NbWCSi (space group Pmm2, orthorhombic) / DFT-LDA / E_f -0.10 eV per atom
RuCu (space group Pm-3m, cubic), under 12 GPa / GGA-PBEsol / density of states N(E) averaged over approximately EF ± 0.2 eV 1.093 states/eV per atom / ⟨vF⟩ 4.177 10⁵ m/s
ZrPtS2Se2, sheet, +1.5% uniaxial strain in its plane, at right angles to a shortest lattice vector / GGA-PBE / harmonic mean of the directional hole effective masses 0.357 m_0 / energy difference ΔE with respect to the unstrained lattice 1.339 meV per atom / uniaxial membrane stress (negative in compression) 0.798 N/m
Al2PAs (space group R3m, rhombohedral), +2.25% (11-20) biaxial strain / GGA-PBEsol / cell volume per atom 22.3 Å3/atom
InGaAl2O6 (space group Cm, monoclinic) / GGA-PBE (remark: doubtful) / harmonic mean of the directional hole effective masses 1.316 m_0
TiYO3 (space group P3m1, trigonal), under 20 GPa / DFT-LDA / net spin moment 0.15 μ_B/atom [measured: TiYO3 (orthorhombic GdFeO3-type perovskite, Pnma) at ambient pressure: saturation moment per atom = 0.16 μB (single crystal, magnetometry)]
GaY2BP4 (space group Pm) / GGA-PBEsol / cell volume per atom 19.6 Å3/atom
Ti2SiGe (space group P-6m2, hexagonal), -2% (11-20) biaxial strain / GGA-PBEsol / cell volume per atom 16.8 Å3/atom
GeSi2N4 (space group Pm, monoclinic) / GFN1-xTB (tight binding) (remark: doubtful) / electron effective mass 1.31 m_0
PbSi2Ge3 (space group Cm, monoclinic) / PET-OMAD-S (machine-learned potential) / lowest optical-branch frequency at the BZ center (negative for an imaginary mode) 28.58 cm⁻¹
WMoS3Te (space group P3m1, trigonal), +1% (0001) biaxial strain / PBE0@PBE (remark: doubtful: the step to a band edge, which was taken from another method's bands, may not hold here) / computed E_gap 1.52 eV
HfZr3O8 (space group P-4m2, tetragonal), under biaxial strain of +1.5% in the (001) plane, other dimensions fixed / GGA-PBEsol / avg. NN distance rNN 2.084 Å / smallest first-neighbour distance of oxygen 2.080 Å / longest O bond length in the first coordination shell 2.086 Å
hcp yttrium (space group P63/mmc, hexagonal) / PBEsol+SOC / density of states N(E) averaged over approximately EF ± 0.2 eV 1.942 states/eV per atom / ⟨vF⟩ 2.768 10⁵ m/s
Ba2TiSnO6 (space group P4/mmm, tetragonal), under 3 GPa / GGA-PBE / lattice parameter a 4.079 Å / unit cell dimension c 8.120 Å / ρ 6.602 g/cm³ / avg. NN distance rNN 2.172 Å / smallest first-neighbour distance of tin 2.040 Å / longest Sn bond length in the first coordination shell 2.108 Å
Si2GeO6 (space group C222, orthorhombic), under 20 GPa / r²SCAN / harmonic mean of the directional hole effective masses 1.441 m_0
PtPdSi2 (space group Pmc21, orthorhombic), -0.75% axial strain in the [010] direction / GGA-PBE / longest Si bond length in the first coordination shell 2.857 Å / mean transverse normal strain 0.275 %